HSEsol predicts that a neutral cadmium vacancy in a sheet of CdCl₂ (under +0.8% of biaxial strain in its plane, 36-atom cell) has a valence band maximum below the vacuum level of 8.8 eV.
GGA-PBE gives a neutral native oxygen interstitial in tetragonal ordered Ge₀.₅Si₀.₅O₂ (P-42₁m, #113) (24-atom cell, from the pure elements) (remark: doubtful: it includes the strain energy of another functional's geometry) a defect formation enthalpy ΔHf of 4.5 eV.
LDA predicts that a neutral Sc-on-In antisite in YScInN3 (P3m1) (24-atom cell, from the pure elements) has a defect formation enthalpy ΔHf of -4.3 eV.
LDA predicts that the (0 1 0) surface of monoclinic GeSi₂N₄ (P2₁/m, #11) (4.4 Å film) has a γ_surf of 3.0 J/m2.
PET-OMAD-S+D3(BJ) (machine-learned potential) gives the (1 0 0) surface of orthorhombic ordered GaP₀.₄As₀.₆ (Imm2, #44) (7.9 Å film) a γ_surf of 1.0 J/m2.
PET-OMat-S (machine-learned potential) predicts that gallium on the aluminum site in rhombohedral AlBSb₂ (R3m, #160) (1 in 7) has a substitutional energy of -0.1 eV.
LDA gives monoclinic KTiZrSnO₆ (Cm, #8) (remark: doubtful: it includes the strain energy of another functional's geometry) an E_form of -2.6 eV atom⁻¹.
PW91 predicts that tetragonal VNbMo₂O₁₀ (P4mm, #99) has a maximum spin magnetic moment on a single atom of 0.601 Bohr magnetons.
PET-OMat-S+D3(BJ) (machine-learned potential) gives a neutral sulfur vacancy in trigonal Hf₃SSe₅ (P3m1, #156) (63-atom cell, from the pure elements) a defect formation enthalpy ΔHf of 3.7 eV.
PET-MAD-S 1.6 (machine-learned potential) predicts that the (010) surface of PtNiGe2 (P21/m) (3.6 Å film) has a γ_surf of 1.0 J/m2.
GGA-PBE gives vanadium on the molybdenum site (site 1 of 2) in hexagonal MoN (P6₃/mmc, #194) (1 in 16) a DOS within ~0.4 eV of EF of 0.409 states/eV per atom.
GGA-PBE predicts that rhombohedral InBNP (R3m, #160) has a polycrystalline shear modulus in the Voigt-Reuss-Hill approximation of 73.21 GPa, a modulus of elasticity (Hill average) of 183.6 GPa, an elastic stiffness coefficient c11 of 230.4 GPa, an elastic stiffness coefficient c12 of 62.30 GPa, an elastic stiffness coefficient c13 of 55.97 GPa and an elastic stiffness coefficient c33 of 319.4 GPa.
PET-OMat-S+D3(BJ) (machine-learned potential) gives the (1 1 0) surface of chalcopyrite AgGaS₂ (I-42d, #122) (8.2 Å film) a γ_surf of 0.6 J/m2.
GGA-PBE gives the (11-20) surface of rhombohedral GaAlO₃ (R-3, #148) (4.9 Å film) a calculated Eg (direct) of 2.010 eV. Experimentally, GaAlO3 (alloy, R-3c) has a band gap of 6.45 eV (film, XPS energy-loss onset).
GGA-PBE gives the (0 0 1) surface of tetragonal PdAu₂ (I4/mmm, #139) (11.8 Å film) a calculated band-gap energy of 0.0 eV.
PBEsol+D3(BJ) gives a 2D form of rhombohedral ordered InSe₀.₅S₀.₅ (R3m, #160) (3 layers) (remark: doubtful) a valence band maximum below the vacuum level of 5.9 eV.
PBE+D3(BJ) predicts that trigonal ZrMoS₃Te (P3m1, #156) has an E_form of -1.0 eV atom⁻¹.
vdW-DF-cx predicts that a 2D form of rhombohedral BiSbTe₃ (R3m, #160) (2 layers) (remark: doubtful) has a CBM depth below vacuum of 4.5 eV.
r²SCAN gives gold on the rhodium site in tetragonal YRh₂Si₂ (I4/mmm, #139) (1 in 10) a DOS within ~0.4 eV of EF of 0.442 states/eV per atom.
GGA-PBEsol gives rhombohedral ScTaC₂ (R-3m, #166) a unit cell dimension a of 3.173 Å and a c-axis length of 15.77 Å.
r²SCAN gives monoclinic MoWPt₄NiSi₅ (Pm, #6) a DOS within ~0.4 eV of EF of 0.405 states/eV per atom and a mixing energy relative to Mo₂Pt₄NiSi₅ and W₂Pt₄NiSi₅ in the Pm structure of -4.084 meV/atom.
GGA-PBE predicts that CoRh2Al3 (P-3m1) has a speed of sound (shear waves, polycrystal) of 3.694 km/s and a Debye characteristic temperature from elastic data of 521.5 K.
r²SCAN predicts that rhombohedral ScInAlGaO₆ (R3, #146) (remark: doubtful) has a hole effective mass mh* harmonically averaged over directions of 1.563 mₑ.
GGA-PBE predicts that zinc on the lithium site in tetragonal Li₆CoCl₈ (I4/mmm, #139) (1 in 12) has a total magnetic moment per cell of 5 Bohr magnetons and a maximum spin magnetic moment on a single atom of 2.205 Bohr magnetons.
PET-OMat-S (machine-learned potential) predicts that rhombohedral Pt₂Bi₃Sb (R-3, #148) has an E_form of -0.2 eV atom⁻¹.
r²SCAN gives indium on the tin site (site 2 of 2) in rhombohedral ordered Mg₀.₅Cd₀.₅SnO₃ (R3, #146) (25% In) (remark: doubtful) a total magnetic moment per cell of 1.001 Bohr magnetons and a maximum spin magnetic moment on a single atom of 0.125 Bohr magnetons.
r²SCAN predicts that germanium on the arsenic site in trigonal B₂AlAsSb₂ (P3m1, #156) (1 in 4) (remark: doubtful: it includes the strain energy of another functional's geometry) has a substitutional energy of 1.4 eV.
GGA-PBEsol gives the (1 1 0) surface of C54-TiSi₂ (8.2 Å film) a γ_surf of 2.5 J/m2.
PBE+D3 predicts that a neutral arsenic vacancy (site 5 of 5) in orthorhombic In₃Al₃PAs₅ (Pmm2, #25) (24-atom cell, from the pure elements) (remark: doubtful: it includes the strain energy of another functional's geometry) has a defect formation enthalpy ΔHf of 3.9 eV.
GGA-PBEsol gives the (0 0 1) surface of orthorhombic CoNi (Pmmn, #59) (17.1 Å film) a magnetization M of 1.2 μB/atom.
HSE gives the (0 0 1) surface of monoclinic AlPO₄ (P2₁, #4) (13.5 Å film) a calculated band-gap energy of 6.3 eV. Experimentally, bulk AlPO4 (phase not stated) has an optical gap of 8.1 eV.
LDA predicts that a neutral selenium vacancy in tetragonal NaGaSe₂ (I4/mcm, #140) (32-atom cell) has a calculated maximum gap around the Fermi energy of 1.208 eV and a calculated gap between the highest occupied and lowest unoccupied levels of 1.208 eV.